Computed values

formula & symmetry & case & experiment & method & remark & result \\
\hline
Rh & - & - & volume 13.75 Å³/atom (diffraction) & r2SCAN & - & mean atomic volume 13.7 Å³ per atom \\
Pd$_{5}$GaP (112) surface & P4/mmm & - & - & r2SCAN & - & work function φ 4.81 eV \\
sulphotsumoite (Bi$_{3}$Te$_{2}$S) & - & fluorine interstitial & - & a hydrogen-like model (on r2SCAN+rVV10's band mass) & a hydrogen-like estimate & E$_{A}$ − E$_{V}$ 0.00 eV; ionization energy of the deepest defect level, measured from the nearer band edge 0.00 eV \\
TaW & Fd-3m & interstitial N & - & BEEF-vdW & sensitive to the k-mesh & binding energy (BE) of one additional N atom 0.82 eV \\
Ga$_{3}$W(NO$_{2}$)$_{4}$(NO$_{3}$)$_{16}$ (001) surface & P1 & - & - & r2SCAN+rVV10 & perhaps lowered by a distortion & E$_{surf}$ 0.17 J/m² \\
YRuO3 & Pnma & - & - & r2SCAN & - & formation enthalpy -2.44 eV/atom \\
Sc$_{3}$GeS$_{2}$ & Immm & - & - & r2SCAN & - & K$_{0}$ 94 GPa \\
AgZn$_{2}$AlTe$_{4}$ & I$\bar{4}$2m & - & - & r2SCAN+rVV10 & - & D$_{calc}$ 5.52 g/cm³; signed distance to the hull of all other phases (positive above) 5 meV atom⁻¹; atomization energy per atom 3.00 eV/atom \\
Y$_{2}$AsS (10$\bar{1}$4) surface & R$\bar{3}$m & - & - & RPBE & - & RPBE-calculated nitrogen adsorption energy ΔE_N* 0.83 eV \\
spinel ZnSc$_{2}$O$_{4}$ & - & - & - & r2SCAN & - & D$_{calc}$ 4.38 g/cm³; signed distance to the hull of all other phases (positive above) 41 meV atom⁻¹; atomization energy per atom 6.17 eV/atom \\
Nb$_{3}$S$_{2}$ (110) surface & I4/mmm & slab: large & - & RPBE & - & RPBE-calculated hydrogen adsorption energy ΔE_H* -0.63 eV \\
Cu$_{8}$Ge$_{3}$ & R$\bar{3}$c & - & - & r2SCAN+rVV10 & - & D$_{calc}$ 8.74 g/cm³; signed distance to the hull of all other phases (positive above) 46 meV atom⁻¹; atomization energy per atom 4.07 eV/atom; DOS at the Fermi level 0.28 per eV per atom \\
RbMgCl$_{3}$ (11$\bar{2}$2) surface & P6$_{3}$/mmc & - & - & r2SCAN+rVV10 & - & E$_{surf}$ 0.36 J/m² \\
scheelite-type SrMoO4 & I41/a & (001) surface & - & r2SCAN & - & r²SCAN adsorption energy E$_{ads}$ of molecularly adsorbed H$_{2}$ -0.10 eV \\
Y5Al3C4 & C2/m & - & - & r2SCAN & - & formation enthalpy -0.39 eV/atom \\
LaSm$_{3}$O$_{6}$ & Cm & - & - & r2SCAN & 4f moments left out & net magnetic moment μ 0.00 μB per atom \\